Calculated properties

When t-Na$_{3}$PS$_{4}$ is calculated with r²SCAN, the volume is 21.3 Å³ per atom. Experimentally, it has a volume of 21.44 Å³/atom (300 K, diffraction).

We ran r²SCAN on BaPtHg in P4/nmm and found that its magnetic moment is 0.00 μB per atom.

When Hf on nitride planes Al·Al·Al·Al·Al·Al·Al on GaN at −1% strain, In in channel plane 3 is calculated with PBE (remark: planes in order from the GaN), the sheet density is 23.4 10¹²/cm², the mean barrier height is 1.60 eV, the least buckling of a nitride plane is 0.59 Å, the depth of the electron gas is 5.87 Å and the subband splitting is 1.05 eV.

We ran PBEsol on hexagonal TbPtP in P$\bar{6}$m2, No. 187 and found that its volume is 18.6 Å³ per atom.

We ran r2SCAN+rVV10 on chalcopyrite AgAlSe$_{2}$ in I$\bar{4}$2d, No. 122 and found that its volume is 24.3 Å³ per atom. Measurements on it find a volume of 23.83 Å³/atom (diffraction).

When Ta2SbSe2 in R3m is calculated with r2SCAN+rVV10, the volume is 21.5 Å³ per atom.

When SiGe on Si2Ge5Sn at −1.6% strain is calculated with PBEsol, the size of the barrier's strain is 1.38 %.

When tetragonal ScCuGa$_{3}$ in I4mm, No. 107 is calculated with r²SCAN, the calculated band gap is 0.00 eV.